We ran r²SCAN on orthorhombic ZrNi [Pnma, No. 62] and found that its average volume per atom is 16.6 Å³ per atom. Experimentally, ZrNi (Cmcm) has a volume of 16.65 Å³/atom (diffraction).